Simulation summary

Compound, Symmetry, System, Theory, Remark, Result, lab value
LiRh₂As, Fm-3m, P = 6 GPa, r2SCAN, -, lowest optical-branch frequency at the BZ center (negative for an imaginary mode) 177.2 cm⁻¹, -
InAl₄N₅, R-3m, -, SevenNet-l3i5 (machine-learned potential), -, bulk modulus K 259 GPa, -
Ca₃Hf₃Cd₂C₂, P-4m2, -3% isotropic strain within the (001) plane, PBEsol, -, average volume per atom 20.0 Å3/atom, -
pyrochlore-type La₂Zr₂O₇, -, -2% uniaxial deformation along [110], PBEsol, -, elastic strain energy 4.309 meV atom⁻¹; uniaxial stress σ (positive in tension) -4.749 GPa, -
chalcopyrite ZnSnSb₂, -, +0.8% uniaxial deformation along [001], PBEsol, -, lowest optical-branch frequency at the BZ center (negative for an imaginary mode) 43.26 cm⁻¹, -
GeSiO4, Cmmm, +3% uniaxial strain along [100], WC, -, theoretical minimum direct energy gap 2.976 eV, -
2H-AlP, -, -, GW (G0W0@PBE), -, theoretical band gap 2.77 eV, "AlP (zincblende, F-43m): band gap 2.41 eV (298 K, indirect)"
Ge₃Si₃N₈, R3, -0.8% isotropic strain within the (10-10) plane, PBEsol, -, theoretical band gap 3.11 eV, -
SbVCl₄I₄, Pmmm, -, r2SCAN+rVV10, -, total magnetic moment per atom 0.10 μB/atom, -
Bi₂RuFeO₆, R3, -, RPBE, -, average volume per atom 13.3 Å3/atom, -
cuprostibite (Cu₂Sb), -, -, vdW-DF-cx, doubtful: it includes the strain energy of another functional's geometry, heat of formation 0.08 eV/atom, formation enthalpy -12 kJ/mol (thermochemical compilation)
Ti₃VO₈, C2/m, +1.5% isotropic strain within the (100) plane, PBEsol, -, average volume per atom 10.3 Å3/atom, -